According to GGA-PBEsol, YNbO$_4$ (yttrium orthoniobate) (P2$_1$) has an atomic volume of 11.8 Å³ per atom. In experiments on YNbO4 (C2/c), the volume is 12.36 Å³/atom (diffraction). According to rev-vdW-DF2, TiMoTe4 (P-6m2) (+1.5% biaxial strain in the (0001) plane) has an atomic volume of 26.9 Å³ per atom. At the PBE+D3(BJ) level, SnPtS4 (P3m1) shows a modulus of rigidity (Hill average) of 26.67 GPa, a VRH Young's modulus of 66.44 GPa, a c$_{11}$ of 156.8 GPa, a c$_{12}$ of 45.81 GPa and a c$_{13}$ of 18.07 GPa. At the r²SCAN level, cubic strontium difluoride (Fm-3m) (at 8 GPa) shows a computed lowest direct bandgap of 8.144 eV. At the PET-OMat-S (machine-learned potential) level, ScTaO4 (C2/c) (on the lattice of YTaO4) (remark: without LO-TO splitting) shows a highest phonon wavenumber at q = 0 (without LO–TO splitting) of 736 1/cm. According to HSE, Hf$_2$SnGeO$_8$ (Immm) (-2.4% biaxial strain in the (001) plane, other dimensions held) has a computed energy band gap of 3.91 eV. At the GGA-PBE level, Hf$_2$S$_3$O (P2$_1$) (-1.6% biaxial strain in the (100) plane) shows a distance from oxygen to the furthest atom in its first coordination sphere of 2.110 Å and a strain perpendicular to the (100) plane of 1.782 %. According to GGA-PBE, PbSi$_2$ (C2/m) (remark: doubtful) has a near-Fermi-level density of states (DOS, window half-width ≈ 0.2 eV) of 0.081 states/eV per atom. According to SCAN, spinel cadmium gallium oxide (Fd-3m) (remark: doubtful: it includes the strain energy of another functional's geometry) has a ΔE$_f$ of -1.86 eV/atom. In the lab, CdGa2O4 (Fd-3m) shows a formation enthalpy of -1356 kJ/mol (298 K, Kubaschewski's thermochemical tables). At the revPBE level, K$_2$TaNbO$_6$ (R3m) shows a computed lowest direct bandgap of 1.970 eV. At the GGA-PBEsol level, BaCdSb$_2$ (I4/mmm) (-4.5% biaxial strain in the (001) plane) shows a strain perpendicular to the (001) plane of 4.439 %. According to HSE, ordered MoS$_{1.5}$Se$_{0.5}$ (Pmn2$_1$) (remark: doubtful: it includes the strain energy of another functional's geometry) has an E − E(Pmm2 ordering) of -1.202 meV/atom. According to PW91, orthorhombic barium lead oxide (started as C2/m) (remark: doubtful: it includes the strain energy of another functional's geometry) has an energy relative to the Pm-3m phase of -26.95 meV/atom. According to rVV10, ScBN$_2$ (Pmma) has a ρ of 3.350 g/cm3, an average distance from each atom to its closest neighbor of 1.616 Å, a lattice parameter a of 4.993 Å, a b-axis lattice constant of 2.858 Å, a unit cell dimension c of 5.819 Å and a mean Sc-site bond distance (CN = 3) of 2.052 Å. According to PBE+D3, cubic perovskite caesium cadmium fluoride has an atomic volume of 18.7 Å³ per atom. At the MACE-MPA-0 (machine-learned potential) level, CsPd$_2$O$_3$ (R-3m) shows a ΔE$_f$ of -0.89 eV/atom.